Computed values

crystal; space group; case; expt.; functional; cell volume per atom [Å³/atom]
monoclinic Hg₅Ir₂; C2/m; -; -; HISS; 22.0
A15 Fe; -; -; Fe (Im-3m): volume = 11.64 Å³/atom (10 K, diffraction); EAM (force field); 11.7
tetragonal ordered Ga₀.₈Al₀.₂Sb; I4̄; -; -; PBEsol; 28.7
tetragonal CuCdTeF; P4/nmm; -; -; SCAN+rVV10; 17.7
SOBr2; P21/m; -; -; r2SCAN+D3(BJ)-ATM; 27.1
Mg2CuInSe4; Cm; -; -; SG4; 25.0
rhombohedral YTeF; R3̄m; -; -; HSE06; 24.4
Mo3WO12; Cm; at 6 GPa; -; PBEsol; 13.4
hexagonal SnInAu₆; P6̄m2; -; -; PBEsol; 18.3
orthorhombic PbSrO₂; Pmc2₁; -; -; LDA; 16.8
rhombohedral ordered MgSe₀.₅Te₀.₅; R3̄m; under uniaxial strain of -0.5% in the [11̄00] direction; -; SOGGA11; 23.0
rhombohedral ordered InSe₀.₇₅S₀.₂₅; R3m; biaxial ε∥ = +2%, (0001) plane; -; LDA; 28.0
Ba4YLu3O10; C2; -; -; r2SCAN; 18.0
TaVCo2Sb2; P-4m2; -; -; PBEsol; 16.7
monoclinic Cu₆Pt₃NiCo₂; C2/m; -; -; PBEsol; 12.3
Cr3MnGa2; P4mm; -; -; HSE06; 11.9
trigonal Ag₂CaTe₂; P3̄m1; -; -; PBEsol+D3(BJ); 25.4
hexagonal Ga₃AsSb₂; P6₃mc; -; -; LDA; 25.9
trigonal Sn₃SeTe₂; P3m1; -; -; CHGNet 0.3.0 (machine-learned potential); 31.2
rhombohedral CaAg₄P₂; R3̄m; -; -; r2SCAN; 18.8
tetragonal Ni₂Fe₃; I4/mmm; -; -; PET-OMat-S (machine-learned potential); 11.3
tetragonal Ag₃PdSc₄; P4/mmm; -; -; MACE-MPA-0 (machine-learned potential); 19.9
tetragonal Li₂RbCsTe₂; P4mm; -; -; PBE0; 34.1
cubic InSrF₆; Fm3̄m; -; -; HSE06; 22.6
tetragonal AlTi₄; I4/m; -; -; r2SCAN-L; 16.7
BeO; F-43m; -; BeO (P63mc): volume = 6.90 Å³/atom (diffraction); Tersoff (force field); 7.4
tetragonal ordered Sc₀.₅Al₀.₅N; P4/nmm; -; -; PET-OMAD-S (machine-learned potential); 9.9
SrMgIn4Pd2; Immm; -; -; PBEsol; 22.5
rhombohedral NiMg; R3̄m; -; -; PET-OMat-S (machine-learned potential); 14.7
CaCd2Zn2Se5; R3m; -; -; LDA; 26.1
Cu2ZnSiS4; Pc; -; Cu2ZnSiS4 (Pmn21): volume = 18.26 Å³/atom (296 K, diffraction); PET-MAD-S 1.6+D3(BJ) (machine-learned potential); 17.6
tetragonal ordered Al₀.₅In₀.₅O; I4mm; under uniaxial strain of -2% in the [110] direction; -; PBEsol; 14.8